- γ-GaSe (space group No. 160), Se-site Mo (site 2 of 2), 1 in 14: HSE06+SOC (remark: doubtful) calculated largest Eg near the Fermi energy 0.787 eV, calculated occupied-unoccupied gap 0.787 eV [measured: undoped GaSe (R3m): band gap 2.1 eV (Photoluminescence)]
- tetragonal Ta5GaSi2 (space group No. 140), neutral vacant Ga site, 32-atom cell, from the pure elements: r2SCAN ΔEf 4.43 eV
- orthorhombic BeZnTe2 (space group No. 26): mBEEF mh* (harmonic average over directions) 0.368 m_e
- rhombohedral Tl2MnGeCl6 (space group No. 148), neutral Cl self-interstitial, 30-atom cell, from the pure elements: r2SCAN+rVV10 (remark: not the ground state; doubtful: it includes the strain energy of another functional's geometry) ΔEf -0.04 eV